Computed values

SrPdTe (I41md); HSE; theoretical lowest direct bandgap 0.997 eV
B3AlAsSb3 (R3m), in the B3AlPSb3 lattice; GGA-PBEsol (remark: without LO-TO splitting); maximum zone-center phonon frequency (no LO-TO splitting) 611 1/cm
LiLu2TaO6 (P21/c); AK13 (remark: doubtful); harmonic mean of the directional hole effective masses 2.800 m0
AgTaO3 (C2/m), (010) plane strained biaxially by +1.6%, remaining dimensions unchanged; r²SCAN; min. optical phonon freq. at Γ (imag. as negative) 38.91 1/cm; direction-averaged optical dielectric constant 4.627; long-wavelength refractive index n∞ averaged over polarisation directions 2.151
MgCd2Hg2Se5 (I-4m2), under uniaxial strain of -2.4% in the [110] direction; r²SCAN; energy relative to the unstrained structure 1.182 meV/atom; uniaxial stress σ (positive in tension) -0.530 GPa
Co7Ge (Fm-3m); MS-B86bl; near-Fermi-level density of states (DOS, window half-width ≈ 0.2 eV) 0.463 states/eV per atom; spin polarization P close to the Fermi level -16.14 %; largest local magnetic moment (spin contribution) 1.701 μ_B
BaSrSb (P4/nmm); WC; cell volume per atom 38.5 A^3/atom
ZnAl2Se4 (I-42m); r²SCAN+rVV10; cell volume per atom 23.6 A^3/atom [experiment: ZnAl2Se4 (I-4): volume 23.58 Å³/atom (diffraction)]
Hg5Cu (P4/mmm); HSE; formation enthalpy 0.07 eV atom⁻¹
BaSrMnTeO6 (F-43m); TASK (remark: not the ground state); net magnetization 0.50 μ_B/atom
Pb6Se4S (C2); PET-OMat-S (machine-learned potential); transverse wave speed cT in a polycrystalline solid 1.352 km s⁻¹; ΘD (elastic) 143.8 K
Zr2TaRu6Sn3 (Cmmm); r²SCAN+SOC; formation enthalpy -0.41 eV atom⁻¹